Simulation summary

We ran r2SCAN on Ca6Nb2S11 (P-3) and found that its enthalpy of formation is -1.81 eV/atom. We ran rev-vdW-DF2 on thallium oxychloride (Pmmn) and found that its enthalpy of formation is -0.78 eV/atom. We ran r²SCAN+rVV10 on Cs2AgF6 (I4/mmm) (no spin) and found that its enthalpy of formation is -2.04 eV/atom. When yttrium oxyfluoride (I-4m2) is calculated with r2SCAN, the enthalpy of formation is -3.92 eV/atom. In experiments on YOF (R-3m), the formation enthalpy is -1235 kJ/mol (powder, 298 K, oxide melt drop solution calorimetry).